Calculated properties

Mg2Mn3Fe7O16 [Cm] was studied in r2SCAN+U, where its E<sub>f</sub> equals -1.95 eV/atom.
monoclinic LiNbO<sub>3</sub> [C2/m, monoclinic] was studied in r2SCAN, where its E<sub>f</sub> equals -2.66 eV/atom. In experiments on LiNbO3 (rhombohedral, R3c), the formation enthalpy is -1342 kJ/mol (powder, 298 K, oxide melt solution calorimetry with thermochemical cycle).